Benchmark for h-BN

### Cohesive energy
| source | value | notes |
|---|---|---|
| diffusion Monte Carlo on cohesion (with LDA's fixed nodes) | 6.85 eV/atom | calculated |
| AFQMC | 6.767 eV/atom | calculated |
| r2SCAN+rVV10 | 6.96 eV/atom | calculated |
| the RPA on formation and cohesion (on r2SCAN's orbitals) | 6.48 eV/atom | calculated |
| measured | 6.6 eV per atom | hexagonal |

### Debye temperature
| source | value | notes |
|---|---|---|
| r2SCAN+rVV10 | 1032 K | calculated |
| measured | 598 K | hexagonal (hBN), calorimetric, two-dimensional Debye model (T^2 law), fit to low-temperature data, low-temperature specific heat |
| measured | 600 K | hexagonal, calorimetric, approximate |

### Lattice thermal conductivity at 300 K
| source | value | notes |
|---|---|---|
| rev-vdW-DF2 | 226.4 W/(m K) | calculated |
| Boltzmann equation in r2SCAN+rVV10 | 198.6 W/(m K) | calculated |
| r2SCAN+rVV10 | 227.7 W/(m K) | calculated |
| rVV10 | 226.7 W/(m K) | calculated |
| measured | 57 W/(m K) | thermal conductivity, hexagonal, ceramic, 298 K |
| measured | 60 W/(m K) | thermal conductivity, hexagonal, ceramic |
| measured | 0.2 W/(cm K), or 20 W/(m K) | thermal conductivity, hexagonal, ceramic, 293 K, hot-pressed |
| measured | 25.1 W/(m K) | thermal conductivity, hexagonal, ceramic |

### Thermal expansion at 300 K
| source | value | notes |
|---|---|---|
| r2SCAN+rVV10 | 9.3 10⁻⁶/K | calculated |
| measured | 7.5 10⁻⁶/K | hexagonal, ceramic, 297 to 1253 K, hot-pressed, 97% BN, parallel to molding pressure |
| measured | 3.8 10⁻⁶/K | hexagonal |
| measured | 2 10⁻⁶/K | hexagonal, ceramic, approximate |

### Density
| source | value | notes |
|---|---|---|
| optB86b-vdW | 2.31 g/cm³ | calculated |
| rev-vdW-DF2 | 2.295 g/cm³ | calculated |
| HSE06+D3 | 2.33 g/cm³ | calculated |
| vdW-DF-cx | 2.34 g/cm³ | calculated |
| r2SCAN+D4 | 2.31 g/cm³ | calculated |
| rVV10 | 2.253 g/cm³ | calculated |
| r2SCAN+rVV10 | 2.33 g/cm³ | calculated |
| measured | 2.2 g/cm³ | hexagonal |
| measured | 2.25 g/cm³ | graphite-like, crystal specific gravity |
| measured | 2.18 g/cm³ | hexagonal (h-BN) |
| measured | 2.29 g/cm³ | hexagonal |

### Volume
| source | value | notes |
|---|---|---|
| rVV10 | 9.107 Å³/atom | calculated |
| vdW-DF-C09 | 8.573 Å³/atom | calculated |
| rev-vdW-DF2 | 8.945 Å³/atom | calculated |
| optB86b-vdW | 8.9 Å³/atom | calculated |
| PBE+D2 | 8.465 Å³/atom | calculated |
| PBE+rVV10L | 9.39 Å³/atom | calculated |
| vdW-DF3-opt1 | 8.836 Å³/atom | calculated |
| GFN1-xTB (tight binding) | 9.19 Å³/atom | calculated |
| vdW-DF2 | 9.53 Å³/atom | calculated |
| r2SCAN+D4 | 8.92 Å³/atom | calculated |
| HSE06+D3 | 8.83 Å³/atom | calculated |
| DFT (LDA) | 8.702 Å³/atom | calculated |
| vdW-DF-cx | 8.649 Å³/atom | calculated |
| vdW-DF3-opt2 | 8.864 Å³/atom | calculated |
| measured | 9.04 Å³/atom | diffraction |